Calculated properties

[PBE] Ba2ZrSnO6 (No. 225), Sb incorporated on the Sn sublattice (Sb_Sn), 1 in every 4 substituted: cell length a = 8.445 Å, mean distance between the dopant and its 6 nearest neighbours = 2.139 Å, relative change in mean atomic volume = 0.995 %
[r2SCAN] Sr2SnS4 (Ama2): cell length a = 10.04 Å, lattice parameter b = 10.43 Å, c-axis length = 7.304 Å; vs measured: a = 9.977, b = 10.311, c = 7.243 Å (diffraction, on the paper's own axes)
[PBEsol] In4AlGaP4As2 (No. 3), S incorporated on the As sublattice (S_As), 1 in every 4 substituted: cell length a = 5.798 Å, lattice parameter b = 5.800 Å, c-axis length = 9.192 Å, mean distance between the dopant and its 4 nearest neighbours = 2.621 Å, relative change in mean atomic volume = 0.181 %
[PBEsol] CeZrNi4 (No. 216): cell length a = 6.972 Å
[PBE] Ag5Pb2O6 (No. 162), Al incorporated on the Pb sublattice (Al_Pb), 16.7% Al doping: cell length a = 5.937 Å, c-axis length = 6.452 Å, mean distance between the dopant and its 6 nearest neighbours = 1.983 Å, relative change in mean atomic volume = -4.645 %
[PBEsol] 2H-SiGe, Ga incorporated on the Si sublattice (Ga_Si), 5.56% Ga doping: cell length a = 3.919 Å, c-axis length = 6.465 Å, mean distance between the dopant and its 4 nearest neighbours = 2.431 Å, relative change in mean atomic volume = 0.338 %
[PBE+D3(BJ)] NbMoS4 (No. 187), N incorporated on the S sublattice (N_S) (next to 3 Nb), doped with 25% nitrogen and biaxially strained by +3% in the (0001) plane: cell length a = 3.323 Å, c-axis length = 10.95 Å, mean distance between the dopant and its 3 nearest neighbours = 2.084 Å, relative change in mean atomic volume = -7.899 %
[PBE] SrAl4 (No. 139): cell length a = 4.461 Å, c-axis length = 11.27 Å; vs measured: a = 4.461, c = 11.209 Å
[PBE] In2GaAlN4 (No. 6): cell length a = 5.470 Å, lattice parameter b = 3.350 Å, c-axis length = 5.867 Å
[PBEsol] LaRuSi (No. 129), Ni incorporated on the Ru sublattice (Ni_Ru), 1 in every 8 substituted: cell length a = 4.163 Å, c-axis length = 7.097 Å, mean distance between the dopant and its 4 nearest neighbours = 2.403 Å, relative change in mean atomic volume = -1.165 %
[PBEsol] Zr3O (No. 182): cell length a = 5.583 Å, c-axis length = 5.157 Å; vs measured: Zr3O (P6322): a = 5.617, c = 5.185 Å (powder, doped, neutron diffraction)
[PBE] InBP2 (No. 115), Sn incorporated on the In sublattice (Sn_In), 1 in every 8 substituted: cell length a = 3.594 Å, mean distance between the dopant and its 4 nearest neighbours = 2.520 Å, relative change in mean atomic volume = 0.100 %
[PBE] ullmannite-type PdSbS: cell length a = 6.267 Å, volumetric mass density = 7.024 g/cm³, average nearest-neighbour interatomic distance = 2.538 Å, separation of the closest pair of atoms = 2.525 Å; vs measured: a = 6.185 Å
[PBE] MnO2 (P42nm), Cl substituting for O, 1 in 24: cell length a = 4.498 Å, c-axis length = 2.893 Å, mean distance between the dopant and its 3 nearest neighbours = 2.191 Å, relative change in mean atomic volume = 3.493 %
[PBEsol] SnGe (No. 12), Si incorporated on the Ge sublattice (Si_Ge), doped with 10% silicon and biaxially strained by +4.5% in the (010) plane: cell length a = 6.406 Å, lattice parameter b = 5.104 Å, c-axis length = 6.282 Å, mean distance between the dopant and its 8 nearest neighbours = 2.900 Å, relative change in mean atomic volume = -1.388 %
[PBEsol] Sn3GeTe3SSe4, 2D sheet (remark: doubtful): cell length a = 7.565 Å, lattice parameter b = 13.16 Å
[PBE+D3(BJ)] InSbSTe2 (No. 160): cell length a = 4.185 Å, c-axis length = 27.93 Å, volumetric mass density = 6.162 g/cm³, average nearest-neighbour interatomic distance = 2.856 Å, average layer-to-layer distance = 9.308 Å
[PBE+D3(BJ)] indium(II) sulfide (No. 160): cell length a = 3.877 Å, c-axis length = 24.04 Å, volumetric mass density = 4.676 g/cm³, average nearest-neighbour interatomic distance = 2.531 Å, average layer-to-layer distance = 8.014 Å; vs measured: InS (Pnnm): density 5.18 g/cm³
[r2SCAN+D3(BJ)] In8TeSSe6 (No. 8), Zn incorporated on the In sublattice (Zn_In) (site 4 of 8), 6.25% Zn doping: cell length a = 33.94 Å, lattice parameter b = 4.048 Å, c-axis length = 7.002 Å, mean distance between the dopant and its 4 nearest neighbours = 2.515 Å, relative change in mean atomic volume = -1.973 %
[PBE] Ga2Al3As3Sb2 (No. 8): cell length a = 21.85 Å, lattice parameter b = 4.206 Å, c-axis length = 5.913 Å, volumetric mass density = 4.370 g/cm³, average nearest-neighbour interatomic distance = 2.521 Å, angle between the a and c axes of the conventional cell = 105.6 degrees
[PBE] Ge3Si3N8 (No. 9): cell length a = 8.048 Å, lattice parameter b = 13.90 Å, c-axis length = 5.827 Å, angle between the a and c axes of the conventional cell = 90.83 degrees
[PBEsol] HfVO4 (No. 65): cell length a = 6.514 Å, lattice parameter b = 6.580 Å, c-axis length = 3.079 Å
[r2SCAN] HfTaC2 (No. 166), W incorporated on the Ta sublattice (W_Ta), 25% W doping: cell length a = 3.196 Å, c-axis length = 15.73 Å, mean distance between the dopant and its 6 nearest neighbours = 2.227 Å, relative change in mean atomic volume = -1.052 %
[r2SCAN] CaCu5-type YCu5: cell length a = 5.008 Å, c-axis length = 4.029 Å; vs measured: a = 4.984, c = 4.117 Å (diffraction)